First-principles data

crystal & space group & system & experiment & theory & remark & cell volume per atom [Å3/atom] \\
\hline
In2AlAs2Sb & Imm2 & +2.4% uniaxial strain along [001] & - & r²SCAN+rVV10 & - & 28.6 \\
AlSbO4 & P3221 & - & - & SevenNet-l3i5+D3(BJ) (machine-learned potential) & - & 14.8 \\
Al4PtCoRh2 & #65 & - & - & r²SCAN & - & 13.1 \\
Pb2HfTiO6 & Pmm2 & +1.6% biaxial strain in the (001) plane & - & PBE & - & 14.0 \\
SnCuAuPd3 & #156 & - & - & PBE & - & 16.2 \\
ordered In0.5Ga0.5N & #156 & +1.5% strain applied along the [1-100] axis & - & GFN1-xTB (tight binding) & - & 15.1 \\
ordered Hf0.5Zr0.5NiSi2 & #6 & - & - & LDA & - & 13.7 \\
W3MoSi8 & C2/m & -0.75% uniaxial strain along [100] & - & PBEsol & - & 13.3 \\
AuPt & #166 & - & - & PBE & - & 16.7 \\
ordered In0.5Al0.5ScO3 & #146 & under biaxial strain of +0.5% in the (0001) plane & - & PET-OMAD-S (machine-learned potential) & - & 11.0 \\
Zr3HfCN3 & #38 & - & - & PBEsol & - & 11.9 \\
beta′-RuNb & - & at 3 gigapascals & RuNb (P4/mmm) at ambient pressure: volume 15.21 Å³/atom (diffraction) & PBE & - & 15.8 \\
AlCo4Si & #187 & - & - & PBEsol & doubtful & 10.6 \\
ordered Ta0.8Nb0.2N & #187 & - & - & PET-MAD-S 1.6 (machine-learned potential) & - & 10.8 \\
NaCuSe & P4/nmm & +2.4% uniaxial strain along [110] & unstrained NaCuSe (P4/nmm): volume 19.11 Å³/atom (diffraction) & PBEsol+D3(BJ) & - & 17.4 \\
FeCa2TeO6 & #225 & - & - & SevenNet-l3i5 (machine-learned potential) & - & 12.9 \\
Al2ZnGeO6 & #187 & - & - & PBEsol & - & 10.4 \\
ZnMgAsF & #156 & at 6 gigapascals & - & PBEsol & - & 18.3 \\
LuAuSn & P63mc & at 6 GPa & LuAuSn (F-43m) at ambient pressure: volume 23.58 Å³/atom (diffraction) & MACE-MPA-0 (machine-learned potential) & - & 21.4 \\
Sr2ZnWO6 & Fm-3m & at 2 GPa & Sr2ZnWO6 (Fm-3m) at ambient pressure: volume 12.59 Å³/atom (diffraction) & PET-OMAD-S+D3(BJ) (machine-learned potential) & - & 12.0 \\
Cd2Mg3Se2Te3 & Cm & - & - & SevenNet-l3i5 (machine-learned potential) & - & 32.3 \\
ordered Zr0.25Ti0.75Si & #6 & - & - & LDA & - & 14.9 \\
InB2P3 & #156 & at 8 gigapascals & - & PBE & - & 14.3 \\
TiSiO4 & #9 & - & - & PBE & - & 21.3 \\